Within HSE06@PBE, Ge5Si3 (Pmm2) (+1.5% uniaxial strain along [100], other dimensions held) is found to have a computed VBM–CBM gap of 0.93 eV.

HfZrTi2O8 (Pmm2) (uniaxial strain ∥ [001]: +3.6%, transverse dimensions constant) was studied in r2SCAN+SOC, where its computed VBM–CBM gap equals 2.53 eV.

RbO3Cl (R3m) (+0.8% uniaxial strain along [1-100]) was studied in PBE+D3(BJ), where its computed VBM–CBM gap equals 5.32 eV.

ordered HgCl0.5I0.5 (I4mm) (+1% uniaxial strain parallel to [110]) was studied in GLLB-SC, where its computed VBM–CBM gap equals 2.72 eV.

Within PBEsol, KBiTiO4 (P4/nmm) is found to have a computed VBM–CBM gap of 2.15 eV.

Within HSE06@PBE, cubic GaN is found to have a computed VBM–CBM gap of 3.03 eV. Experiment gives it a band gap of 3.3 eV (cubic).

ordered In0.25Ga0.75As (P-43m) ((001) in-plane biaxial strain of -1.2%) was studied in PBE+D3, where its computed VBM–CBM gap equals 0.19 eV. Experiment gives In0.25Ga0.75As (alloy, F-43m) a band gap of 1.18 eV (film, strained on GaAs, optical measurement).

Cd2TiSnO6 (R3) ((0001) in-plane biaxial strain of +1.6%) was studied in HSEsol, where its computed VBM–CBM gap equals 3.51 eV.

Within HSE06, CdIn2HfO6 (P-6m2) is found to have a computed VBM–CBM gap of 0.00 eV.

ordered Sc0.5Ga0.5N (P3m1) was studied in HSE06, where its computed VBM–CBM gap equals 3.29 eV.

Within PBE, La2Ag4SnGa (R-3m) is found to have a computed VBM–CBM gap of 0.00 eV.

Within HSE06, ScInGa2O6 (R3) (+1.6% biaxial strain in the (0001) plane) is found to have a computed VBM–CBM gap of 3.95 eV.

Within PBE, Fe2PAsSe6 (Cm) is found to have a computed VBM–CBM gap of 0.00 eV.

Within LDA, InFe2GaO6 (P-3m1) (ferromagnetic configuration) is found to have a computed VBM–CBM gap of 0.00 eV.

Si2GeO6 (C222) was studied in PBEsol, where its computed VBM–CBM gap equals 4.59 eV.

Within WC, Li2BiSbO6 (P4/m) (remark: doubtful: the gap is so narrow that the bands may be crossed or inverted) is found to have a computed VBM–CBM gap of 0.03 eV.

Ge2SbBiSe5 (P3m1) was studied in HSE06@PBE, where its computed VBM–CBM gap equals 0.51 eV.

Within LDA+SOC, a free-standing 2D crystal of ordered GeSe0.5Te0.5 (uniaxial strain of -2% in the sheet plane, transverse to the shortest primitive vector) is found to have a computed VBM–CBM gap of 0.56 eV.

YSc2In2N5 (Amm2) was studied in PBEsol, where its computed VBM–CBM gap equals 0.48 eV.

Within HSE06@PBE, α-Sn2P2O7 (biaxially strained by -1.5% in the (001) plane, cell otherwise fixed) is found to have a computed VBM–CBM gap of 4.09 eV.

Within PBEsol, Rb2MgZnF6 (P4/mmm) (-0.75% biaxial strain in the (001) plane) is found to have a computed VBM–CBM gap of 4.48 eV.

Within PBEsol, MgNb2O6 (P4_2/mnm) ((001) in-plane biaxial strain of -1%) is found to have a computed VBM–CBM gap of 2.26 eV. Experimentally, unstrained MgNb2O6 (Pbcn) has an optical gap of 4.2 eV (single crystal, 15 K, optical absorption edge).

Within GW (G₀W₀@PBE), ZnSiN2 (P3m1) ((0001) in-plane biaxial strain of +2.4%) is found to have a computed VBM–CBM gap of 1.40 eV.

Within RPBE, AlB5N6 (P-6m2) is found to have a computed VBM–CBM gap of 2.45 eV.

cubic SrHfO3 was studied in GW (G₀W₀@PBE), where its computed VBM–CBM gap equals 5.48 eV. In the lab, it shows a band gap of 6.1 eV (cubic perovskite).

Zr2MoN3 (P-3m1) (using the Ti2MoN3 cell parameters) was studied in PBEsol, where its computed VBM–CBM gap equals 0.00 eV.

Ni3Ag2CuSn2 (Pmm2) was studied in LDA, where its computed VBM–CBM gap equals 0.00 eV.

Within PBE+D3, double perovskite Cs2CuBiCl6 (at 4 GPa) is found to have a computed VBM–CBM gap of 0.77 eV.

In4PAsSb2 (P3m1) (biaxially strained by -2.25% in the (0001) plane, cell otherwise fixed) was studied in RPBE, where its computed VBM–CBM gap equals 0.00 eV.

Co3NiSi8 (C2/m) (+3% biaxial strain in the (100) plane, other dimensions held) was studied in r2SCAN, where its computed VBM–CBM gap equals 0.00 eV.

GaAl3N4 (Cm) was studied in mBJ, where its computed VBM–CBM gap equals 4.49 eV. Experiment gives Al0.75Ga0.25N (alloy, wurtzite, P63mc) a band gap of 5.25 eV (film, 300 K, deep-UV photoluminescence).

Within HSE06@PBE, SnMgSe2 (P4mm) is found to have a computed VBM–CBM gap of 0.86 eV.